Calculated properties

With MACE-MPA-0 (machine-learned potential), we obtain for trigonal intermetallic Mn₄NiCu₅ [P3m1] (remark: not the ground state) an atomic volume of 11.9 Å³ per atom.

With HSE06, we obtain for tetragonal intermetallic RuIn₃ [P4₂/mnm] (ε_[100] = +1%, uniaxial) an atomic volume of 22.4 Å³ per atom.

With PBEsol, we obtain for cubic intermetallic ThBi [Pm3̄m] an atomic volume of 29.4 Å³ per atom.

Calculations on monoclinic intermetallic La₄CoPdSn₈ [Cm] with r2SCAN yield an atomic volume of 26.8 Å³ per atom.

Calculations on orthorhombic intermetallic TiPd₃ [Pmmn] with EAM (force field) yield an atomic volume of 15.8 Å³ per atom. In the lab, TiPd3 (Pm-3m) shows a volume of 13.94 Å³/atom (diffraction).

With r2SCAN, we obtain for triclinic hafnium tantalum aluminum carbide HfTa₂AlC₄ [P1] (ordering with P1 symmetry, 50% of pairs unlike) an atomic volume of 11.1 Å³ per atom.

Calculations on cubic intermetallic LiCu₃ [Pm3̄m] with r2SCAN yield an atomic volume of 11.7 Å³ per atom.

With PBEsol, we obtain for monoclinic zirconium nickel sulfide Zr₂NiS₄ [Cm] (ε_[010] = -1.5%, uniaxial) an atomic volume of 18.4 Å³ per atom.

Calculations on tetragonal manganese silicide Mn₃Si₄ [I4/mmm] (magnetic moments reversed on every other (110) plane) with PBEsol yield an atomic volume of 10.9 Å³ per atom.

Calculations on Ni5GaSi [P4/mmm] with PBEsol yield an atomic volume of 11.5 Å³ per atom.

With PBEsol, we obtain for Ta3Nb2Fe [Cmmm] (spins alternating (001) planes) an atomic volume of 16.3 Å³ per atom.

With r2SCAN, we obtain for FeCoPd4Ni5 [Cm] (+3% biaxial strain in the (001) plane) an atomic volume of 12.8 Å³ per atom.

With HSE06, we obtain for cubic intermetallic TaFe₄Au [F4̄3m] (remark: doubtful) an atomic volume of 14.0 Å³ per atom.

Calculations on ReNi5Al [P4/mmm] with r2SCAN yield an atomic volume of 12.4 Å³ per atom.

Calculations on cubic intermetallic FeZn₆ [Fm3̄m] (+1% biaxial strain parallel to (111)) with MACE-MPA-0 (machine-learned potential) yield an atomic volume of 15.1 Å³ per atom.

Calculations on Sn5S2Se2Te [R3m] (-0.8% biaxial strain in the (10-10) plane) with HSE06 (remark: doubtful: the cells may differ in a second way, such as a distortion that only some of them made, so their differences needn't come from the stated change) yield an atomic volume of 27.5 Å³ per atom.

With PBEsol, we obtain for tetragonal intermetallic CoPd₂Ni₉ [P4/mmm] an atomic volume of 11.1 Å³ per atom.

With PET-MAD-S 1.6+D3(BJ) (machine-learned potential), we obtain for trigonal molybdenum hexafluoride (MoF₆) [P3̄1m] (under an applied pressure of 1.5 GPa) an atomic volume of 12.6 Å³ per atom. Experimentally, MoF6 (Pnma) at ambient pressure has a volume of 14.16 Å³/atom (diffraction).

With r2SCAN, we obtain for Sr2PbSnO [P4/mmm] an atomic volume of 26.5 Å³ per atom.

Calculations on GeNiTi half-Heusler (ε_[111] = +1.6%, uniaxial) with PBEsol yield an atomic volume of 14.7 Å³ per atom.

With PBEsol, we obtain for tetragonal titanium ruthenium germanide TiRu₄Ge₃ [I4/mmm] an atomic volume of 13.5 Å³ per atom.

Calculations on hexagonal cesium vanadium trichloride (CsVCl₃) [P6₃/mmc] (+1% biaxial strain parallel to (0001)) with r2SCAN (remark: doubtful: the run may have ended in a false, metastable or unconverged electronic or spin state) yield an atomic volume of 27.4 Å³ per atom. Experimentally, unstrained CsVCl3 (P63/mmc) has a volume of 26.79 Å³/atom (diffraction).

With MACE-MPA-0 (machine-learned potential), we obtain for rhombohedral BaNbO₆ScSr [R3] an atomic volume of 14.1 Å³ per atom.

Calculations on rhombohedral cobalt metagermanate (CoGeO₃) [R32] (magnetic moments reversed on every other (101̄0) plane) with PBEsol yield an atomic volume of 9.6 Å³ per atom. In experiments on CoGeO3 (C2/c), the volume is 11.11 Å³/atom (diffraction).